Simulation summary

Compound & Symmetry & Case & expt. & Method & Remark & Result \\
\hline
In2Sb4Te9 & Cm, no. 8 & 2D sheet, 1 layer & - & r2SCAN+D4 & doubtful & electron affinity 4.58 eV \\
Pd3Bi & Pmma & (100) surface, 16.4 Å film & - & r²SCAN & - & workfunction 4.54 eV \\
CsRbTlSb & Imm2 & (100) surface, 4.6 Å film & - & HSE & - & electron affinity 1.11 eV \\
Bi2Pd5Sr & - & (001)-oriented film, about 12 Å thick (on the ordered crystal's own axes), with Sb for the outermost Bi & - & AM05 & - & density of states N(E) averaged over approximately E_F ± 0.2 eV 0.721 states/eV per atom \\
CsBC4N4 & C2/c, no. 15 & - & - & r2SCAN+rVV10 & - & calculated largest energy gap near the Fermi level 6.613 eV; calculated highest occupied to lowest unoccupied eigenvalue gap 6.613 eV \\
CdCaBaAs2 & Cmc2_1, no. 36 & (010) slab, 8.8 Å film & - & GGA-PBEsol & - & IP 2.52 eV \\
Zn7MgS4Se4 & P3m1, no. 156 & substitutional iodine impurity at the selenium site (I_Se) (site 3 of 4), 25% I & - & r2SCAN+rVV10 & - & total spin moment per cell 0.959 Bohr magnetons; largest single-site spin moment (m_max) 0.242 Bohr magnetons \\
Zn4Pd2Ba3 & C2/m, no. 12 & - & - & r²SCAN & - & density of states N(E) averaged over approximately E_F ± 0.2 eV 0.639 states/eV per atom \\
B5P2AsSb2 & Imm2, no. 44 & (010) slab, 6.8 Å film & - & HSE & - & IP 5.26 eV \\
MnBaP & P4/nmm, no. 129 & - & - & MS1 & doubtful: it includes the strain energy of another functional's geometry & formation energy from the elements -0.69 eV atom⁻¹ \\
ZrSn2SSe5 & Cm & N substituting for S, 25% N & - & HSE06+D3(BJ) & - & calculated highest occupied to lowest unoccupied eigenvalue gap 0.000 eV \\
Ag2InYBa2S2Se4 & C2/m, no. 12 & - & - & r²SCAN & doubtful: the cell and its end members may not have kept one structure & mixing energy relative to BaYAgSSe2 and BaInAgSSe2 in the Cmcm structure 1.270 meV per atom \\
In3Te2 & - & (11-20) film, about 9 Å thick, with Sc for the outermost In & - & HSE & - & calculated lowest direct bandgap 0.913 eV \\
Rb2As3 & Fmmm & neutral As vacancy (site 2 of 2), 30-atom cell & - & WC & - & total spin moment per cell 0.993 Bohr magnetons; largest single-site spin moment (m_max) 0.261 Bohr magnetons \\
Be8Rb2AsP5 & P2/m, no. 10 & - & - & GGA-PBEsol & - & harmonic mean of the directional hole effective masses 0.373 m_e; mixing energy relative to RbBe4P3 and RbBe4As3 in the R-3m structure 2.982 meV per atom \\
BaPdNiGa & R3m & Zn substituting for Pd, 1 in 8 & - & GGA-PBEsol & - & density of states N(E) averaged over approximately E_F ± 0.4 eV 0.562 states/eV per atom \\
Rb3OI & Pm-3m, no. 221 & - & - & HSE & - & calculated largest energy gap near the Fermi level 1.642 eV; calculated highest occupied to lowest unoccupied eigenvalue gap 1.642 eV \\
Pd3Se2 & Cmcm, no. 63 & substitutional chlorine impurity at the selenium site (Cl_Se) (8-fold site), 1 in 12 & - & MACE-MPA-0 (machine-learned potential) & - & ΔE_sub 0.43 eV \\
CuThAsO & P4/nmm, no. 129 & - & a = 3.961 Å & r²SCAN & - & cell parameter a 3.964 Å; cell parameter along the c axis 8.466 Å; mass density 9.648 g/cc; average nearest-neighbor distance ⟨d_NN⟩ 2.442 Å; shortest interatomic distance 2.403 Å \\
Nb2V3Al & R-3m & neutral Nb-on-Al antisite, 24-atom cell, from the pure elements & - & vdW-DF2 & - & defect formation energy 1.15 eV \\
AlZnBa2 & R3m, no. 160 & - & - & GGA-PBEsol & - & volume per atom 38.3 A^3/atom \\
Ga2TiHf3Si4 & Cm, no. 8 & - & - & BEEF-vdW & - & density of states N(E) averaged over approximately E_F ± 0.4 eV 0.464 states/eV per atom; mixing energy relative to Hf2GaSi2 and Ti2GaSi2 in the Immm structure 9.773 meV per atom \\
Ti2HfSi2 & P4/mbm, no. 127 & (101) slab, 7.5 Å film & - & HSE & - & workfunction 3.75 eV \\
Rh2NiAl4 & R-3m & (0001) surface, 20.0 Å film & - & TASK & - & workfunction 4.18 eV \\